formula & symmetry & system & measured & theory & remark & result \\
\hline
InGa$_3$Al$_3$N$_7$ & R3m & - & - & PBEsol & doubtful & total (electronic + ionic) dielectric constant 10.3 \\
Mg$_4$S$_3$Te & Cm & - & - & r2SCAN & - & ⟨d⟩ from the Mg site to its 4 NNs 2.543 Å \\
BaFeZnF6 & P312 & - & - & M05-2X & - & total magnetic moment per atom 0.44 μ_B/atom \\
SrAu2GeS2Se2 & C2 & - & - & HSE06 & doubtful: it relaxed to a cell whose proportions differ from the given one's by over 8% & volume per atom 27.1 A^3/atom \\
Al$_2$GeS & I-42d & under biaxial strain of -1.5% in the (110) plane, other dimensions fixed & - & HSE06 & - & average distance from each atom to its closest neighbor 2.395 Å; shortest Ge nearest-neighbour distance 2.401 Å; maximum first-shell bond length around germanium 2.408 Å \\
YbNi4Au & F-43m & - & - & HSE06 & - & total magnetic moment per atom 0.39 μ_B/atom \\
MgCd$_6$Se$_6$Te & R3m & - & - & r2SCAN & - & a-axis lattice constant 4.369 Å; cell length c 74.80 Å; volumetric mass density 5.239 g/cm^3; average distance from each atom to its closest neighbor 2.649 Å \\
CdHg$_3$ZnTe$_5$ & R3m & - & - & HSE06 & - & computed band gap 0.40 eV \\
vanadium phosphide (VP) & Cmcm & - & VP (P63/mmc): formation enthalpy -255.2 kJ/mol (298 K) & r2SCAN+rVV10 & - & formation energy -0.70 eV per atom \\
Mg2CuSn & P4/mmm & - & - & r2SCAN & doubtful & mean density of states in a window of roughly ±0.2 eV centred on E$_F$ 0.311 states/eV per atom; avg. Fermi velocity v$_F$ 10.61 10⁵ m/s \\
Ir$_3$Li & P4/mmm & constrained to the Ir$_3$Zn lattice & - & r2SCAN & - & electrical resistivity at 300 K 11.9 μΩ·cm \\
GeSi9 & Imm2 & - & - & PBEsol & without LO-TO splitting & highest Γ-point phonon frequency 502 cm-1 \\
orthorhombic Cu2GeSe3 & Imm2 & - & Cu2GeSe3 (Cc): volume 21.48 Å³/atom (293 K, diffraction) & PBEsol & - & volume per atom 21.2 A^3/atom \\
Ga$_2$NAs & P-4m2 & - & - & PBEsol & without LO-TO splitting & highest Γ-point phonon frequency 456 cm-1 \\
Mn$_3$FeAl$_4$ & P4/mmm & - & - & MS-B86bl & doubtful: it relaxed to a cell whose proportions differ from the given one's by over 8% & total magnetic moment per atom 1.09 μ_B/atom \\
Re$_3$S$_4$SeTe & Cm & - & - & rVV10 & - & formation energy -0.27 eV per atom \\
Hf4AlC2Te & P-6m2 & - & - & PBEsol & - & phonon contribution to the basal-plane electrical resistivity at 300 K 12.18 μΩ·cm; ρ$_{ph}$(300 K) along c 88.07 μΩ·cm; electron-phonon coupling parameter 0.153; electronic mean free path ℓ at 300 K 16.98 nm \\
half-Heusler TiIrAs & F-43m & at 2 GPa & - & vdW-DF-cx & - & lowest zone-center optical phonon frequency (negative if imaginary) 208.9 cm-1 \\
Na2SrSnS4 & I-42m & - & - & SevenNet-0+D3(BJ) (machine-learned potential) & without LO-TO splitting & highest Γ-point phonon frequency 324 cm-1 \\
BaSrIrNiO$_6$ & F-43m & - & - & r2SCAN & - & formation energy -1.91 eV per atom \\
Be$_2$ZnCdSe$_4$ & I-4 & - & - & LDA & - & formation energy -0.69 eV per atom \\
YAgGa$_2$Al & I-4m2 & - & - & PBEsol & - & incompressibility 93 GPa \\
V$_2$Ni$_5$Pd & I4/mmm & - & - & LDA & - & mean density of states in a window of roughly ±0.4 eV centred on E$_F$ 1.204 states/eV per atom; spin polarisation near the Fermi level 50.81 %; largest atomic spin magnetic moment 0.899 μB \\
RbCd2BO3Cl2 & R32 & - & - & MACE-MPA-0 (machine-learned potential) & - & formation energy -1.82 eV per atom \\
LaScO3 & R-3 & on the lattice of LaYO3 & unstrained LaScO3 (Pnma): band gap 6.0 eV (onset of optical conductivity) & r2SCAN+D3(BJ)-ATM+SOC & - & computed direct band gap 4.410 eV \\
potassium silanide (KSiH$_3$) & P2$_1$/m & - & KSiH3 (Pnma): volume 16.26 Å³/atom (diffraction) & SCAN+rVV10 & - & volume per atom 15.4 A^3/atom \\
Al3P2As & P-4m2 & at 4 GPa & - & DD-RSH-CAM & - & computed direct band gap 2.130 eV \\
Cd$_2$Zn$_3$S$_2$Se$_3$ & Imm2 & +1% (001) biaxial strain & - & r2SCAN & without LO-TO splitting & highest Γ-point phonon frequency 295 cm-1 \\
ScZr$_2$ & I4/mmm & - & - & PBEsol & doubtful & avg. Fermi velocity v$_F$ 2.488 10⁵ m/s \\
TaNbAsBi & Pmm2 & - & - & HSE06 & - & volume per atom 19.9 A^3/atom \\
Mg$_2$HgSTe$_2$ & Imm2 & - & - & HISS & - & electron effective mass 0.19 m_e \\
NbTi$_2$InB & P4/mmm & - & - & r2SCAN & - & formation energy -0.37 eV per atom \\